Computed values

- tetragonal Ga2Ir2Y (#129): DFT (r2SCAN) volume 18 Å³ per atom
- triclinic C20H26CoF8N4O10 (#2): r2SCAN+rVV10 volume 10 Å³ per atom
- monoclinic Tl2Hg5Te (#8): DFT (r2SCAN) volume 31 Å³ per atom
- rhombohedral Al2InCsBr8 (#148): r2SCAN+rVV10 volume 35 Å³ per atom
- triclinic C16H18ClNO3 (#2): r2SCAN+rVV10 volume 9 Å³ per atom
- anhydrous carnotite (VUKO6): DFT (r2SCAN) volume 17 Å³ per atom [experiment: volume 15.65 Å³/atom (diffraction)]
- SrLaNi4 (F-43m): DFT (r2SCAN) volume 16 Å³ per atom
- tetragonal CoNi2Ge (#123): DFT (r2SCAN) volume 11 Å³ per atom
- monoclinic MnF3·3H2O (#14): r2SCAN+U+rVV10 volume 9 Å³ per atom [experiment: volume 9.83 Å³/atom (293 K, diffraction)]
- tetragonal Co8YLa3P8 (#123): DFT (r2SCAN) volume 15 Å³ per atom
- monoclinic HgPuP2O8 (#12): DFT (r2SCAN) volume 16 Å³ per atom
- orthorhombic IrMgLa (#62): DFT (r2SCAN) volume 22 Å³ per atom
- Sn6TeSe5 (C2/m): r2SCAN+rVV10 volume 28 Å³ per atom
- cubic Ir2W3N (#213): DFT (r2SCAN) volume 13 Å³ per atom
- monoclinic PuAcTl2S4 (#10): r2SCAN+rVV10 volume 29 Å³ per atom
- tetragonal AuCu2Y4Sb8 (#121): DFT (r2SCAN) volume 24 Å³ per atom